First-principles data

1. MoN (space group P6₃/mmc), at p = 3 GPa: DFT-PBEsol volume per atom 9.7 Å³/atom [experiment: MoN (P63mc) at ambient pressure: volume 10.01 Å³/atom (diffraction)]
2. Pd3Ga2B (space group Pmm2): r2SCAN+SOC (remark: doubtful: it includes the strain energy of another functional's geometry) E_form -0.30 eV per atom
3. Mg₃Mn₃Se₄Te₂ (space group P3m1): DFT-PBEsol (remark: not the ground state; without LO-TO splitting) highest Γ-point phonon frequency 288 cm⁻¹
4. Cs2Rb2OBr2 (space group I4/mmm): mBEEF E_form -1.69 eV per atom
5. TiNb₂Pt (space group P4₂/mmc): DFT (LDA) calculated E_gap 0.00 eV
6. TiW₂NbSi₄ (space group Pmm2): DFT (LDA) DOS within ~0.2 eV of EF 0.490 states/eV per atom
7. AgGaGeSeS3 (space group P1): DFT-PBEsol VRH shear modulus G 19.11 GPa, isotropic Young's modulus in the Voigt–Reuss–Hill (VRH) scheme 49.02 GPa, ν (Hill average) 0.283, vL (polycrystal) 3.767 km/s, transverse sound velocity vt of the polycrystalline aggregate 2.073 km/s
8. BaCaF₂ (space group R3̄m): SCAN volume per atom 26.1 Å³/atom
9. HfZrIn (space group I4mm): DFT-PBEsol elastic stiffness coefficient c13 75.19 GPa, elastic stiffness coefficient c33 157.5 GPa, elastic stiffness coefficient c44 60.49 GPa, unscreened plasma energy averaged over polarisation directions 4.794 eV, Drude ħω_p (ab-plane component) 5.128 eV, ħω_p,c 4.044 eV
10. S (space group P3₂21), -0.75% [0001] uniaxial strain: PET-OMat-S+D3(BJ) (machine-learned potential) (remark: doubtful: it relaxed to a cell whose proportions differ from the given one's by over 8%) E_strain 0.492 meV/atom, uniaxial normal stress (compression negative) -0.905 GPa
11. MgAgBr₃ (space group R3̄): PET-MAD-S 1.6 (machine-learned potential) E_form -1.30 eV per atom
12. CdIn₂SnO₆ (space group R3̄): DFT (LDA) conduction-band effective mass 0.19 m₀
13. CdHgZnS₃ (space group Pmm2): DFT-PBEsol conduction-band effective mass 0.08 m₀
14. Ga₂AlBP₄ (space group P3m1), -1.5% equibiaxial strain in (101̄0): DFT (r2SCAN) softest optical mode frequency at q = 0 (negative if unstable) 70.52 cm⁻¹
15. Eu₂Ag₂Al (space group Immm): HISS net magnetization 2.88 μB per atom
16. AuMnS2 (space group R-3m), on the lattice of AuCoS2: DFT-PBEsol net magnetization 0.50 μB per atom
17. LaHS₂ (space group P2₁/m): PBEsol+D3 softest optical mode frequency at q = 0 (negative if unstable) -168.5 cm⁻¹
18. IrAsTe (space group P2₁3): LAK calculated minimum direct band gap 1.753 eV
19. Y₂Sc₂AlN₅ (space group R3m), -2% [11̄00] uniaxial strain: DFT-PBEsol E_strain 4.564 meV/atom, uniaxial normal stress (compression negative) -6.274 GPa
20. NiCu₃Al₂ (space group P3̄m1): rev-vdW-DF2 DOS within ~0.2 eV of EF 0.510 states/eV per atom
21. AlB2-type ZrB₂, -0.8% [11̄00] uniaxial strain: DFT (r2SCAN) (remark: without LO-TO splitting) highest Γ-point phonon frequency 797 cm⁻¹
22. Sn₃Si₆C (space group Cm): hybrid DFT (HSE06) E_form 0.30 eV per atom
23. MgZnSeS (space group Cc): GW (G0W0 from r2SCAN) calculated E_gap 3.91 eV
24. Al₅Sb₃As₂ (space group Cm), +1.5% equibiaxial strain in (001): hybrid DFT (HSE06) unit-cell edge length a 14.20 Å, unit-cell parameter b 4.288 Å, lattice parameter c 10.34 Å, mass per unit volume 3.981 g/cc, mean distance to the closest neighbouring atom 2.561 Å, smallest first-neighbour distance of aluminum 2.478 Å
25. WTa (space group Fd3̄m), constrained to the WMo lattice: DFT-PBEsol room-temperature resistivity 4.8 uOhm cm
26. Rb₂Na₂TiTe₄ (space group C222): r2SCANh calculated minimum direct band gap 2.219 eV
27. SnGeBi2S5 (space group R3m): optB88-vdW E_form -0.52 eV per atom
28. Ti₂Ta₄CN₅ (space group P3m1): DFT (r2SCAN) volume per atom 10.6 Å³/atom
29. Sr2Ru4Si2AsP (space group Amm2): MS1 DOS within ~0.4 eV of EF 0.444 states/eV per atom, excess enthalpy over a mechanical mixture of I4mm SrRu₂SiP and I4mm SrRu₂SiAs -0.231 meV/atom
30. NbIr (space group Cmmm): PBEsol+DMFT calculated E_gap 0.00 eV [experiment: NbIr (phase not stated): band gap 0 eV (a metal, no gap)]
31. LaYSeTe (space group R3m): PET-MAD-S 1.6 (machine-learned potential) (remark: without LO-TO splitting) highest Γ-point phonon frequency 181 cm⁻¹
32. InBr₂I (space group P6₃/mmc): MVS calculated E_gap 1.24 eV